Formula  Space group  Method  Remark  Average volume per atom [Å³ per atom]  observed
CuGaSe2  I-42m  r2SCAN meta-GGA  -  24.0  CuGaSe2 (I-42d): volume = 21.76 Å³/atom (293 K, diffraction)
Si$_{5}$Ge$_{3}$SnC  Cm  r2SCAN meta-GGA  -  19.9  -
Pd$_{10}$AgAu  P4/mmm  EAM (force field)  -  15.1  -
Ta$_{4}$Nb$_{4}$Cr$_{12}$CoNi$_{3}$  C2/m  r2SCAN meta-GGA  doubtful: the cells may be in different spin or electronic states, so their differences needn't come from the stated change  13.4  -
BaFeRhP2  I-4m2  DFT (PBEsol)  -  18.3  -
LaNi3Zn2  Cmcm  MACE-MPA-0 (machine-learned potential)  -  16.7  -
Y$_{8}$InSe$_{4}$  I4/m  r2SCAN meta-GGA  -  27.5  -
SrCa$_{3}$Zr$_{4}$N$_{8}$  C2/m  HSE06 hybrid DFT  -  13.4  -
WNi3Pt3Cu5  Cm  SevenNet-l3i5 (machine-learned potential)  -  13.0  -
Mn6Ge2P  P-62m  r2SCAN meta-GGA  -  13.3  -
AgAuAl$_{2}$O$_{4}$  P$\bar{6}$m2  SevenNet-l3i5 (machine-learned potential)  -  11.5  -
LiYS2  R-3m  HSE06 hybrid DFT  -  20.2  -
NbSn  Cmcm  r²SCAN+D3(BJ)  -  20.3  -
Be$_{3}$HgTe$_{2}$S$_{2}$  Cmm2  r2SCAN meta-GGA  -  21.1  -
Y$_{2}$Co$_{2}$Zn  Immm  r2SCAN meta-GGA  -  18.1  -
MnPt$_{4}$Zn$_{3}$  Pmmm  HISS  -  14.4  -
V$_{3}$W$_{3}$Mo$_{2}$  Immm  DFT (PBEsol)  -  14.5  -
chalcopyrite ZnSnAs$_{2}$  -  PBEsol+D3(BJ)+U  -  24.0  volume = 25.04 Å³/atom (diffraction)
rocksalt ScP  Fm$\bar{3}$m  DFT (PBEsol)  -  18.1  volume = 18.74 Å³/atom (diffraction)
Ni$_{3}$W  Pm$\bar{3}$m  DFT (PBEsol)  -  11.7  -
CoNi$_{11}$Zn$_{4}$C$_{2}$  Fmmm  SevenNet-0 (machine-learned potential)  -  11.0  -
SrCa$_{2}$PdAl$_{3}$Ge$_{2}$  Amm2  MACE-MPA-0 (machine-learned potential)  -  21.8  -
TiPtPd$_{2}$  P4/mmm  r2SCAN meta-GGA  -  14.8  -
ordered Rb$_{0.5}$K$_{0.5}$N$_{3}$  I422  DFT-LDA  -  15.7  -
Hg$_{2}$Zn$_{3}$SeS$_{2}$Te$_{2}$  Cm  vdW-DF2  -  29.6  -
Lu$_{4}$Sc$_{2}$Zn$_{5}$Si  Cm  DFT (PBEsol)  -  19.2  -
ordered Cd$_{0.75}$Hg$_{0.25}$As$_{2}$  C222  PET-OMat-S (machine-learned potential)  -  26.9  -
ZnCd$_{5}$Se$_{3}$TeS$_{2}$  Pm  PET-MAD-S 1.6 (machine-learned potential)  -  27.4  -
Sr$_{3}$Sn$_{2}$GeF$_{18}$  Immm  HSE06 hybrid DFT  -  20.3  -
Cd$_{2}$Zn$_{4}$S$_{2}$TeSe$_{3}$  C2  DFT (PBEsol)  -  21.4  -
W2SnS4Se2  Cm  r²SCAN+D3(BJ)  -  20.6  -
ZrSnO4  C2/c  r2SCAN meta-GGA  -  11.5  -